[r2SCAN meta-GGA] ordered NaTa0.5Nb2.5O8 in P1, #1: mass density = 5.365 g/cc, average nearest-neighbor distance = 1.912 Å, a = 5.153 Å, cell length b = 7.590 Å, c lattice constant = 7.650 Å, mean Na-site bond distance (CN = 6) = 2.374 Å
[r2SCAN meta-GGA] Zr4CuSnC2 in P-6m2, #187: mass density = 6.968 g/cc, average nearest-neighbor distance = 2.471 Å, a = 3.351 Å, c lattice constant = 14.00 Å, mean Cu-site bond distance (CN = 6) = 2.798 Å
[r2SCAN meta-GGA] Tl2SnSTe2 in P3m1: mass density = 7.427 g/cc, average nearest-neighbor distance = 3.019 Å, a = 4.292 Å, c lattice constant = 11.42 Å, mean Tl-site bond distance (CN = 6) = 3.238 Å
[r2SCAN meta-GGA] La2CdCuSi2 in P-6m2, #187: mass density = 6.036 g/cc, average nearest-neighbor distance = 2.742 Å, a = 4.343 Å, c lattice constant = 8.589 Å, mean Cd-site bond distance (CN = 3) = 2.507 Å
[r2SCAN meta-GGA] In4BAsP2Sb2 in Cm: mass density = 5.392 g/cc, average nearest-neighbor distance = 2.410 Å, a = 13.93 Å, cell length b = 4.177 Å, c lattice constant = 10.24 Å, β angle of the conventional unit cell = 118.4 deg
[r2SCAN meta-GGA] Zn2PSe4 in I-42m: mass density = 4.762 g/cc, average nearest-neighbor distance = 2.400 Å, a = 5.630 Å, c lattice constant = 10.51 Å, mean Zn-site bond distance (CN = 4) = 2.458 Å
[HSE06 hybrid DFT] Ba4CdTe5 in I4/mmm, #139: mass density = 5.258 g/cc, average nearest-neighbor distance = 3.283 Å, a = 4.914 Å, c lattice constant = 33.99 Å, mean Cd-site bond distance (CN = 6) = 3.337 Å
[r2SCAN+D3(BJ)] oxygen difluoride in I4_1/amd, #141: mass density = 1.814 g/cc, c lattice constant = 7.678 Å
[r2SCAN meta-GGA] AgCuBi in C2/m, #12: mass density = 9.680 g/cc, average nearest-neighbor distance = 2.656 Å, a = 7.618 Å, cell length b = 4.411 Å, c lattice constant = 8.161 Å, β angle of the conventional unit cell = 107.9 deg
[r2SCAN meta-GGA] NbMoGe2Si2 in Amm2, #38: mass density = 7.294 g/cc, average nearest-neighbor distance = 2.679 Å, a = 4.663 Å, cell length b = 4.669 Å, c lattice constant = 8.162 Å, mean Nb-site bond distance (CN = 10) = 2.701 Å
[r2SCAN meta-GGA] La2AgAuIn2Ga4 in C2, #5: mass density = 8.169 g/cc, average nearest-neighbor distance = 2.726 Å, a = 6.235 Å, cell length b = 11.35 Å, c lattice constant = 6.272 Å, β angle of the conventional unit cell = 90.98 deg
[HSE06 hybrid DFT] ordered Sr0.75Ca0.25Se in Cmmm, #65: mass density = 4.328 g/cc, average nearest-neighbor distance = 3.071 Å, a = 8.758 Å, cell length b = 12.38 Å, c lattice constant = 4.378 Å, average distance between Sr and its 6 nearest neighbours = 3.113 Å
[r2SCAN meta-GGA] WRuIrCu in Pmmm, #47: mass density = 16.25 g/cc, average nearest-neighbor distance = 2.635 Å, a = 3.550 Å, cell length b = 3.894 Å, c lattice constant = 3.996 Å, mean Cu-site bond distance (CN = 12) = 2.699 Å
[r2SCAN meta-GGA] ScAu4Al in F-43m, #216: mass density = 12.63 g/cc, average nearest-neighbor distance = 2.870 Å, a = 7.676 Å, mean Au-site bond distance (CN = 6) = 2.714 Å
[r2SCAN meta-GGA] Ti3C2 in P-3m1, #164: mass density = 4.612 g/cc, average nearest-neighbor distance = 2.098 Å, a = 3.088 Å, c lattice constant = 7.307 Å, average distance from the Ti site to its first coordination shell = 2.136 Å
[r2SCAN meta-GGA] Hf2Nb2In in I4/mmm, #139: mass density = 10.78 g/cc, average nearest-neighbor distance = 2.935 Å, a = 3.433 Å, c lattice constant = 17.19 Å, mean In-site bond distance (CN = 8) = 3.066 Å
[r2SCAN meta-GGA] Sr2PdPtH8 in C2/m: mass density = 5.439 g/cc, average nearest-neighbor distance = 1.808 Å, a = 8.221 Å, cell length b = 4.981 Å, c lattice constant = 8.227 Å, β angle of the conventional unit cell = 118.5 deg
[HSE06 hybrid DFT] zirconium(IV) silicate in P6_3mc, #186: mass density = 2.191 g/cc, average nearest-neighbor distance = 1.673 Å, a = 5.819 Å, c lattice constant = 9.477 Å, mean Zr-site bond distance (CN = 4) = 1.940 Å [measured: ZrSiO4 (phase not stated): density = 4.56 g/cm³ (theoretical density)]
[DFT (PBEsol)] Ti2PtIn in P4/mmm, #123: mass density = 10.19 g/cc, average nearest-neighbor distance = 2.820 Å, a = 3.988 Å, c lattice constant = 4.155 Å, mean Pt-site bond distance (CN = 12) = 2.860 Å
[r2SCAN meta-GGA] BeZn3S4 in P-43m, -0.8% uniaxial strain along [001]: mass density = 3.815 g/cc, average nearest-neighbor distance = 2.211 Å, shortest S–X distance (X in the first shell) = 2.144 Å, largest S–ligand distance in the first coordination shell = 2.324 Å, average lateral strain = 0.285 %
[r2SCAN meta-GGA] CaZnC2N4 in R-3m, #166, 2 + 2 superlattice: mass density = 3.087 g/cc, average nearest-neighbor distance = 1.502 Å, a = 3.451 Å, c lattice constant = 58.06 Å, average distance between Ca and its 6 nearest neighbours = 2.395 Å, average distance between Zn and its 6 nearest neighbours = 2.252 Å
[r2SCAN meta-GGA] In3Al2N2Sb3 in R3m, #160: mass density = 5.420 g/cc, average nearest-neighbor distance = 2.353 Å, a = 4.073 Å, c lattice constant = 50.65 Å, mean Sb-site bond distance (CN = 4) = 2.667 Å
[r2SCAN meta-GGA] RbCO3 in R-3c, #167: mass density = 2.396 g/cc, average nearest-neighbor distance = 1.595 Å, a = 5.751 Å, mean Rb-site bond distance (CN = 6) = 2.905 Å
[r2SCAN meta-GGA] Cd3ZnHgSe4Te in Cm: mass density = 6.025 g/cc, average nearest-neighbor distance = 2.594 Å, a = 22.43 Å, cell length b = 4.344 Å, c lattice constant = 6.156 Å, β angle of the conventional unit cell = 105.9 deg
[r2SCAN meta-GGA] Cr3MoRu2 in R-3m, #166: mass density = 9.721 g/cc, average nearest-neighbor distance = 2.513 Å, a = 4.739 Å, c lattice constant = 11.96 Å, average distance between Cr and its 6 nearest neighbours = 2.386 Å, average distance between Mo and its 6 nearest neighbours = 2.418 Å
[r2SCAN meta-GGA] MgTiIrAl in F-43m, #216, +0.8% biaxial strain in the (001) plane: mass density = 8.016 g/cc, average nearest-neighbor distance = 2.697 Å, shortest Al–X distance (X in the first shell) = 2.697 Å, largest Al–ligand distance in the first coordination shell = 2.697 Å, relative change in the (001) interplanar spacing = -0.956 %
[r2SCAN meta-GGA] Zr5W in C2/m, #12: mass density = 8.094 g/cc, average nearest-neighbor distance = 2.892 Å, a = 11.14 Å, cell length b = 3.430 Å, c lattice constant = 7.328 Å, β angle of the conventional unit cell = 110.3 deg
[HSE06 hybrid DFT] ordered Zn0.25Cd0.75Se0.25S0.5Te0.25 in Cm, #8: mass density = 5.146 g/cc, average nearest-neighbor distance = 2.531 Å, a = 15.82 Å, cell length b = 4.227 Å, c lattice constant = 7.329 Å, β angle of the conventional unit cell = 117.5 deg
[r2SCAN meta-GGA] K3LuNb2O8 in P-3m1, #164: mass density = 4.201 g/cc, average nearest-neighbor distance = 2.042 Å, a = 6.045 Å, c lattice constant = 7.570 Å, mean Nb-site bond distance (CN = 4) = 1.850 Å
[r2SCAN meta-GGA] Mg4IrCuGe2 in P-6m2, #187: mass density = 5.994 g/cc, average nearest-neighbor distance = 2.635 Å, a = 4.297 Å, c lattice constant = 8.633 Å, mean Cu-site bond distance (CN = 3) = 2.481 Å
[r2SCAN+D3(BJ)] scandium oxide chloride in Pmmn, #59: mass density = 2.897 g/cc, average nearest-neighbor distance = 2.218 Å, a = 3.465 Å, cell length b = 3.956 Å, c lattice constant = 8.061 Å, mean Sc-site bond distance (CN = 4) = 2.109 Å [measured: a = 3.465, b = 3.955, c = 8.178 Å (on the paper's own axes)]
[r2SCAN meta-GGA] Ba3SrCa2S6 in Cm: mass density = 3.722 g/cc, average nearest-neighbor distance = 3.002 Å, a = 22.57 Å, cell length b = 4.319 Å, c lattice constant = 7.493 Å, β angle of the conventional unit cell = 109.4 deg